Calculations on monoclinic Fe$_{2}$PtCu$_{8}$ (space group C2/m, #12) with r2SCAN yield a mean atomic volume of 12 Å³ per atom.

Calculations on orthorhombic CrRhNi$_{2}$ (space group F222, #22) ((001) in-plane biaxial strain of +2.4%) with WC yield a magnetic moment per atom of 0.0 Bohr magnetons per atom.

Calculations on δ′-NbN (space group P6$_{3}$/mmc, #194) with r2SCAN yield a DOS within ~0.2 eV of E$_{F}$ of 0.180 states/eV per atom and an average Fermi velocity of 4.543 10⁵ m/s.

Calculations on monoclinic ordered SnS$_{1.5}$Se$_{0.5}$ (space group C2/m, #12) ((001) in-plane biaxial strain of +1%) with r2SCAN+D3(BJ) (remark: doubtful) yield a reciprocal of the direction-averaged inverse hole effective mass of 0.797 m0.

With MVS, we obtain for monoclinic Ga$_{6}$PAs$_{5}$ (space group C2, #5) (+2% [100] uniaxial strain) a conduction-band effective mass of 0.34 m0.

With r2SCAN, we obtain for orthorhombic TaNb$_{2}$VN$_{4}$ (space group Pmm2, #25) ((001) in-plane biaxial strain of +3%) (remark: without LO-TO splitting) a top zone-centre optical mode of 618 1/cm.

With r2SCAN, we obtain for tetragonal Ba$_{3}$Tl$_{2}$O$_{6}$ (space group I4/mmm, #139) (in the Ba$_{3}$In$_{2}$O$_{6}$ lattice) a R at 589 nm of 16.21 %, an optical constant n at 589 nm of 2.299, an optical extinction coefficient at a wavelength of 589 nm of 0.303, an optical constant n at 193 nm of 2.140 and an optical extinction coefficient at a wavelength of 193 nm of 0.920.

Calculations on tetragonal ordered VMn$_{2}$Ge$_{0.5}$Si$_{0.5}$ (space group P4/mmm, #123) (P4/mmm site ordering, fraction of unlike pairs = 67%) with r2SCAN+rVV10 (remark: doubtful) yield a magnetic moment per atom of 0.2 Bohr magnetons per atom.

Calculations on orthorhombic Zr$_{2}$VN$_{3}$ (space group Immm, #71) with PBEsol yield a cell parameter a of 3.128 Å, a b-axis lattice constant of 4.465 Å, a unit cell dimension c of 9.337 Å, a D$_{calc}$ of 7.014 g/cc, a mean distance to the closest neighbouring atom of 2.175 Å and a minimum first-shell coordination distance d$_{min}$ of Zr of 2.191 Å.

Calculations on cubic Rb$_{3}$RhH$_{6}$ (space group Fm$\bar{3}$m, #225) with DSH yield a calculated energy band gap of 6.1 eV.

Calculations on orthorhombic RhAuCu$_{4}$ (space group Pmmm, #47) with PBEsol yield a DOS within ~0.2 eV of E$_{F}$ of 0.739 states/eV per atom.

With WC, we obtain for tetragonal YVO$_{4}$ (space group I4$_{1}$/amd, #141) (remark: doubtful: it includes the strain energy of another functional's geometry) a formation energy from the elements of -3.1 eV/atom.

With PBE+U, we obtain for Ca3EuBi16 (space group Imm2) a cell parameter a of 5.254 Å, a b-axis lattice constant of 13.77 Å and a unit cell dimension c of 17.84 Å.

Calculations on tetragonal MnPt$_{7}$ (space group I4/mmm, #139) with PBEsol yield a mean atomic volume of 15 Å³ per atom.

With WC, we obtain for hexagonal Fe$_{6}$InSi (space group P$\bar{6}$m2, #187) a magnetic moment per atom of 1.6 Bohr magnetons per atom.

As measured, unstrained In0.75Ga0.25As (alloy, F-43m) has a band gap of 0.57 eV (13 K, photoluminescence). With CAM-B3LYP, we obtain for famatinite-type In$_{0.75}$Ga$_{0.25}$As (-3% [001] uniaxial strain) a calculated energy band gap of 2.5 eV.